{"formula": "Ni3Sb4O6F6", "sg": "I-43m", "case": "N substituting for O, 1 in 12", "xc": "r²SCAN+rVV10", "remark": "not the ground state; doubtful: the run may have ended in a false, metastable or unconverged electronic or spin state", "net magnetic moment of the simulation cell (spin only) [Bohr magnetons]": 13, "largest atomic spin magnetic moment [Bohr magnetons]": 1.893}
{"formula": "Sn5GeSi5C", "sg": "Cm, No. 8", "xc": "PET-OMat-S (machine-learned potential)", "enthalpy of formation [eV/atom]": 0.31}
{"formula": "α-Ti", "sg": "P63/mmc, No. 194", "xc": "PBEsol+DMFT", "calculated bandgap [eV]": 0.00, "experimental value": "band gap = 0 eV (a metal, no gap)"}
{"formula": "LaGd3Cd12", "sg": "P-6m2", "xc": "PBEsol", "enthalpy of formation [eV/atom]": -0.30}